Ba2Hg3Pd7O14 (C2/m): theory against experiment

Volume
- calculated, DFT-r2SCAN: 14.04 Å³/atom
- calculated, DFT-PBE: 14.63 Å³/atom
- calculated, PET-OMAD-S (machine-learned potential): 13.82 Å³/atom
- expt.: 13.79 Å³/atom (diffraction)